DFT results

siderite (FeCO₃) [R-3c] by GGA-PBEsol => volume per atom 9.4 Å³/atom; vs expt.: volume 9.75 Å³/atom (diffraction)
ordered Si₀.₅Ge₀.₅ [Pmma], under 6 GPa pressure by SCAN => volume per atom 20.1 Å³/atom
orthorhombic GeS, ε_[001] = +2%, uniaxial by rev-vdW-DF2 => volume per atom 21.0 Å³/atom; vs expt.: unstrained GeS (Pnma): volume 20.54 Å³/atom (diffraction)
Sr2SnTiO6 [I4/m] by rigid-ion Morse (force field) (remark: doubtful) => volume per atom 12.7 Å³/atom
WMoO2S2 [P-6m2], +1% biaxial strain in the (0001) plane by PBE+D3(BJ) => volume per atom 14.5 Å³/atom
BiNbBr₈ [C2/m], under biaxial strain of +1.5% in the (001) plane by PET-OMat-S+D3(BJ) (machine-learned potential) => volume per atom 33.1 Å³/atom
Ru [Fm-3m] by LDA => volume per atom 13.2 Å³/atom; vs expt.: Ru (P63/mmc): volume 13.55 Å³/atom (diffraction)
antiperovskite La₃AlN by MACE-MPA-0 (machine-learned potential) => volume per atom 25.9 Å³/atom
AgLaF4 [P-6m2] by SevenNet-0 (machine-learned potential) => volume per atom 13.8 Å³/atom
Ca3SnNb2O9 [P-3m1] by GGA-PBEsol => volume per atom 14.3 Å³/atom
diamond-cubic Ge by r²SCAN => volume per atom 22.9 Å³/atom; vs expt.: volume 22.64 Å³/atom (298 K, diffraction)
Re3Mn3In2C2 [P-4m2] by MACE-MPA-0 (machine-learned potential) (remark: not the ground state) => volume per atom 13.4 Å³/atom